Calculated properties

| Compound | Symmetry | Case | Functional | Remark | V/N [Å³ per atom] | lab value |
|---|---|---|---|---|---|---|
| SnPt₂Ca₂ | Immm, no. 71 | - | r²SCAN | - | 23 | - |
| LaZn3Si | I4mm | - | PET-OMat-S (machine-learned potential) | - | 19 | - |
| ZrCu₂S₃ | C2/m, no. 12 | - | HSE06 | - | 19 | - |
| Sn₂VNb₃ | Amm2, no. 38 | - | PBEsol | - | 18 | - |
| Zr5VAu2 | P-4m2 | - | r²SCAN | not the ground state | 20 | - |
| Co2NbSi2 | I4/mmm | - | mBEEF | - | 12 | - |
| ordered In₂S₀.₅Se₀.₅ | C2/m, no. 12 | (001) biaxial strain, ε = +2% | SCAN+rVV10 | - | 26 | - |
| Sn₂HfS₅Se | Cm, no. 8 | -3% strain applied along the [001] axis | PET-MAD-S 1.6+D3(BJ) (machine-learned potential) | - | 23 | - |
| Al2TeSe4 | I4/m | - | PBEsol+D3(BJ) | - | 23 | - |
| molybdic oxide | P6₃, no. 173 | - | PBEsol | - | 12 | MoO3 (Pnma): volume = 12.68 Å³/atom (293 K, diffraction) |
| Y4C3 | I-43d | - | HISS | - | 17 | - |
| Na4SrAs2 | R-3m | - | LDA | - | 24 | - |
| manganese aluminium boride MAB phase | Cmmm, no. 65 | +1% strain applied along the [100] axis | r²SCAN | - | 9 | unstrained Mn2AlB2 (Cmmm): volume = 9.35 Å³/atom (diffraction) |
| Zn₂Ni₂PtCoTi₂ | C222, no. 21 | - | PET-OMat-S (machine-learned potential) | - | 13 | - |
| Ti3NbZn2 | P4/mmm | - | HSE06 | - | 16 | - |
| Pd₂NiW₃Ti₆ | Immm, no. 71 | - | EAM (force field) | - | 17 | - |
| zircon-type hafnium orthosilicate | - | - | LDA | - | 10 | volume = 10.73 Å³/atom (diffraction) |
| gallium monosulfide | Fmm2, no. 42 | - | HSE06+D3 | - | 22 | GaS (P63/mmc): volume = 21.57 Å³/atom (diffraction) |
| Al6P2AsSb3 | P3m1 | - | PET-OMAD-S (machine-learned potential) | - | 25 | - |
| NbAu5 | Cmmm | - | r²SCAN | - | 18 | - |
| ordered Ge₀.₆₂₅Si₀.₃₇₅ | Cm, no. 8 | (010) biaxial strain, ε = +1% | PBEsol | - | 22 | - |
| zinc gallium oxide | Imma, no. 74 | - | GFN1-xTB (tight binding) | - | 11 | - |
| PtMnTaTi | F4̄3m, no. 216 | - | r²SCAN | - | 15 | - |
| magnesium diiodide | P6₃mc, no. 186 | - | r2SCAN+D3(BJ) | - | 34 | MgI2 (P-3m1): volume = 34.18 Å³/atom (150 K, diffraction) |